First-principles data

As measured, LiReO4 (phase not stated) has a formation enthalpy of -1060.4 kJ/mol (298.15 K). With PBEsol, we obtain for LiReO4 (lithium perrhenate) (Fd-3m) a ΔEf of -1.89 eV per atom.

Calculations on CaS4Sn2Zn (P4mm) with rev-vdW-DF2 yield a ΔEf of -0.84 eV per atom.

With PET-MAD-S 1.6 (machine-learned potential), we obtain for LaSr (P-6m2) a ΔEf of 0.13 eV per atom.

Calculations on Ge2WZr (Immm) with PBE yield a ΔEf of -0.06 eV per atom.

With PBE+U, we obtain for GdNO2Si (P63/mcm) a ΔEf of -1.80 eV per atom.

Calculations on HfZr3Si2Ge2 (Pm) with optB88-vdW yield a ΔEf of -0.75 eV per atom.

Calculations on Pb4AlGa3Si4H4 (P3m1) with PBEsol yield a ΔEf of 0.23 eV per atom.

Calculations on Mn3Co6Ga2Sn (P-3m1) with MACE-MPA-0 (machine-learned potential) yield a ΔEf of -0.20 eV per atom.

Calculations on KO4ScSi (P63) with SCAN yield a ΔEf of -3.15 eV per atom.

Calculations on SnZn4S3Se2 (R3m) with PBE yield a ΔEf of -0.62 eV per atom.

With PBEsol, we obtain for ordered Zr0.5Ti0.5As (P3m1) (ordered P3m1 structure with 32% unlike-atom pairs) a ΔEf of -1.09 eV per atom.

Calculations on CuGe2O5Sn (P3m1) with rev-vdW-DF2 yield a ΔEf of -1.08 eV per atom.

Calculations on KO6ScTi2 (Amm2) with PBEsol (remark: doubtful: it includes the strain energy of another functional's geometry) yield a ΔEf of -2.98 eV per atom.

With PBE+D3(BJ), we obtain for CGe8Pb3 (Pm) (remark: doubtful: it includes the strain energy of another functional's geometry) a ΔEf of 0.37 eV per atom.

With LDA, we obtain for PtPd2CoSi4 (Pm) (remark: doubtful: it includes the strain energy of another functional's geometry) a ΔEf of -0.67 eV per atom.

Calculations on Al2As3GaInSb (P1) (ordered P1 structure with 58% unlike-atom pairs) with PBEsol (remark: doubtful: it relaxed to a cell whose proportions differ from the given one's by over 8%) yield a ΔEf of -0.26 eV per atom.

Calculations on Nb7MoN8 (Pmm2) with PBE yield a ΔEf of -1.03 eV per atom.

Calculations on Zr3HfO8 (P-4m2) with PW91 (remark: doubtful: it includes the strain energy of another functional's geometry) yield a ΔEf of -3.62 eV per atom.

Calculations on LaMn5O15Sr4 (C2/m) with PBE+U yield a ΔEf of -2.59 eV per atom.

Calculations on Au2Cl3Cs2I3 (Fmm2) with PBEsol (remark: doubtful: it includes the strain energy of another functional's geometry) yield a ΔEf of -0.98 eV per atom.

With PBE, we obtain for AlCo3 (P-6m2) a ΔEf of -0.08 eV per atom.

Calculations on MoSe4Sn3Te4 (P3m1) with r2SCAN (remark: doubtful: it includes the strain energy of another functional's geometry) yield a ΔEf of -0.07 eV per atom.

With r2SCAN+rVV10, we obtain for SeTeW (P-6m2) (remark: doubtful: it includes the strain energy of another functional's geometry) a ΔEf of -0.31 eV per atom.

Calculations on ClNi2P (P3m1) with PBE (remark: doubtful: it includes the strain energy of another functional's geometry) yield a ΔEf of -0.13 eV per atom.

With PET-MAD-S 1.6 (machine-learned potential), we obtain for K6NbPSe8 (R3) a ΔEf of -1.19 eV per atom.

With AM05, we obtain for zinc-blende GeC (F-43m) (remark: doubtful: it includes the strain energy of another functional's geometry) a ΔEf of 0.36 eV per atom.

With LDA, we obtain for Al6Co (I4/mmm) (remark: doubtful: it includes the strain energy of another functional's geometry) a ΔEf of -0.18 eV per atom.

With PBEsol, we obtain for GeO8Si2Sn (Imm2) a ΔEf of -2.16 eV per atom.

Calculations on Hf3Se2Te6Ti (P3m1) with r2SCAN+rVV10 (remark: doubtful: it includes the strain energy of another functional's geometry) yield a ΔEf of -0.90 eV per atom.

Calculations on ordered InSe0.75S0.25 (P-6m2) with PBE+D3(BJ) yield a ΔEf of -0.50 eV per atom.

Experimentally, SrTiO3 (Pm-3m) has a formation enthalpy of -1671 kJ/mol (298 K, Kubaschewski's thermochemical tables). With PBE, we obtain for SrTiO3 (P4mm) a ΔEf of -3.14 eV per atom.

With PET-OMAD-S (machine-learned potential), we obtain for NbReTe4 (P-6m2) (remark: doubtful: it includes the strain energy of another functional's geometry) a ΔEf of -0.11 eV per atom.